compound & symmetry & case & theory & remark & result & expt. \\
\hline
IrRhO$_{4}$ & Cmmm & -1% equibiaxial strain in (100) & DFT (PBE) & - & average volume per atom 10.7 Å³/atom & - \\
indium monotelluride & Fm$\bar{3}$m & under 0.5 GPa & r2SCAN+D3(BJ) & - & theoretical bandgap energy 0.00 eV & InTe (I4/mcm) at ambient pressure: band gap 0.22 eV (polycrystal, optical absorption) \\
CoTiLa$_{2}$O$_{6}$ & Fm$\bar{3}$m & under 4 GPa & PBEsol+U & - & net magnetization 0.30 μB per atom & - \\
WNb & Cmmm & - & DFT (PBEsol) & - & enthalpy of formation -0.05 eV atom⁻¹ & - \\
WHfN$_{2}$ & P$\bar{6}$ & +0.75% equibiaxial strain in (0001) & r2SCAN meta-GGA & - & unit cell dimension a 5.270 Å; lattice parameter c 5.806 Å; crystal density 13.92 g/cm³; mean nearest-neighbour distance 2.100 Å; shortest center-to-vertex distance in the W coordination polyhedron 2.019 Å; largest W–ligand distance in the first coordination shell 2.154 Å & - \\
Ga$_{7}$PSb$_{6}$ & R3m & - & PW91 & doubtful: it includes the strain energy of another functional's geometry & enthalpy of formation -0.16 eV atom⁻¹ & - \\
Ga4AlSbAs4 & I-4m2 & - & GFN1-xTB (tight binding) & without LO-TO splitting & highest phonon wavenumber at q = 0 (without LO–TO splitting) 326 cm⁻¹ & - \\
Al$_{3}$TiCo$_{4}$ & Im$\bar{3}$m & - & PET-OMat-S (machine-learned potential) & - & isotropic shear modulus μ (Hill approximation) 70.08 GPa; E$_{Hill}$ 185.1 GPa; C11 217.3 GPa; C12 148.8 GPa; C44 112.7 GPa & - \\
InZr$_{2}$N MAX phase & - & - & LAK & - & DOS within ~0.2 eV of E$_{F}$ 0.384 states/eV per atom & - \\
FeMnF4 & Cmmm & - & SevenNet-0 (machine-learned potential) & - & lowest zone-center optical phonon frequency (negative if imaginary) 68.50 cm⁻¹ & - \\
NiCoGeSi & P2$_{1}$ & -1.5% equibiaxial strain in (100) & DFT-LDA & - & theoretical bandgap energy 0.00 eV & - \\
hexagonal molybdenum ditelluride & - & -1% equibiaxial strain in (0001) & rev-vdW-DF2 & - & total energy per atom referenced to zero strain 2.559 meV/atom; mean in-plane stress (negative in compression) -1.563 GPa & - \\
InAu$_{2}$Lu & Fm$\bar{3}$m & - & DFT-LDA & - & average volume per atom 19.1 Å³/atom & volume 19.84 Å³/atom (diffraction) \\
CoFe$_{3}$B$_{4}$ & Pm & -2.25% equibiaxial strain in (001) & DFT (PBE) & - & DOS within ~0.2 eV of E$_{F}$ 0.623 states/eV per atom; spin polarisation of the electronic states near the Fermi level -68.90 %; maximum local spin moment 1.341 Bohr magnetons; mean in-plane stress (negative in compression) -10.78 GPa & - \\
carbon & Fd$\bar{3}$m & -2% equibiaxial strain in (001) & r2SCAN meta-GGA & - & electron effective mass 0.37 m_e & unstrained C (diamond, Fd-3m): electron mass 0.386 m_e (single crystal, conductivity, time-resolved cyclotron resonance) \\
Sn3GePb3 & Cm & - & PET-OMAD-S (machine-learned potential) & without LO-TO splitting & highest phonon wavenumber at q = 0 (without LO–TO splitting) 191 cm⁻¹ & - \\
AlCo$_{4}$CuSe$_{8}$ & F$\bar{4}$3m & uniaxial strain ∥ [111]: -0.5% & DFT (PBE) & doubtful: the gap is so narrow that the bands may be inverted & electron effective mass 0.40 m_e & - \\
InSc$_{3}$N$_{4}$ & Cmmm & +1.2% equibiaxial strain in (001) & DFT (PBE) & - & electron effective mass 0.30 m_e & - \\
Ni$_{7}$Co$_{2}$Fe$_{3}$ & Pmmm & -3% equibiaxial strain in (001) & MACE-MPA-0 (machine-learned potential) & - & average volume per atom 10.9 Å³/atom & - \\
Ga$_{2}$B$_{3}$N$_{3}$P$_{2}$ & Cm & under 5 GPa & PET-MAD-S 1.6 (machine-learned potential) & - & average volume per atom 10.0 Å³/atom & - \\
wurtzite boron nitride & - & - & HSE06@PBE & - & theoretical lowest direct bandgap 9.905 eV & BN (hexagonal (h-BN), P63/mmc): smallest direct gap 6.45 eV (film, doped, 300 K, photocurrent excitation spectroscopy) \\
AlGaYN$_{3}$ & Cm & uniaxial strain ∥ [100]: +3% & DFT (PBEsol) & - & electron effective mass 0.66 m_e & - \\
Cd$_{5}$SSe$_{2}$Te$_{2}$ & Imm2 & - & PET-OMAD-S+D3(BJ) (machine-learned potential) & - & enthalpy of formation -0.42 eV atom⁻¹ & - \\
YGa3N4 & Pm-3m & - & LAK & - & theoretical bandgap energy 0.00 eV & - \\